{"compound": "Al2 B3 Ga1 N3 P3", "space_group": "P-62m", "method": "r2SCAN+rVV10", "average volume per atom [A^3/atom]": 15}
{"compound": "LuGaO3", "space_group": "P63/mmc", "method": "GGA-PBEsol", "average volume per atom [A^3/atom]": 12}
{"compound": "orthorhombic palladium monosilicide", "method": "SevenNet-l3i5 (machine-learned potential)", "average volume per atom [A^3/atom]": 15, "experimental value": "volume = 14.65 Å³/atom (diffraction)"}
{"compound": "yttrium niobate (YNbO4)", "space_group": "P2_1", "method": "GGA-PBE", "average volume per atom [A^3/atom]": 12, "experimental value": "YNbO4 (C2/c): volume = 12.22 Å³/atom (diffraction)"}
{"compound": "Hf4Si4P2ICl", "space_group": "I4mm", "method": "PET-OMat-S (machine-learned potential)", "average volume per atom [A^3/atom]": 18}
{"compound": "Cu1 S2 Zn1", "space_group": "Pmc2_1", "method": "MACE-MPA-0 (machine-learned potential)", "average volume per atom [A^3/atom]": 19}
{"compound": "Pt4 Ru1", "space_group": "Immm", "method": "PET-OMat-S (machine-learned potential)", "average volume per atom [A^3/atom]": 15}
{"compound": "ZrSiO4", "space_group": "I41/amd", "method": "RPBE", "average volume per atom [A^3/atom]": 11, "experimental value": "volume = 10.90 Å³/atom (diffraction)"}
{"compound": "potassium telluride (K2Te)", "space_group": "Fm-3m", "method": "r²SCAN", "average volume per atom [A^3/atom]": 46, "experimental value": "volume = 46.50 Å³/atom (diffraction)"}
{"compound": "ordered MoS1.5Se0.5", "space_group": "P2_1/m", "method": "rev-vdW-DF2", "average volume per atom [A^3/atom]": 19}
{"compound": "TaNbC2", "space_group": "R-3m", "method": "LDA", "average volume per atom [A^3/atom]": 11}
{"compound": "Au", "space_group": "Fm-3m", "method": "CHGNet 0.3.0 (machine-learned potential)", "average volume per atom [A^3/atom]": 18, "experimental value": "volume = 16.88 Å³/atom (293 K, diffraction)"}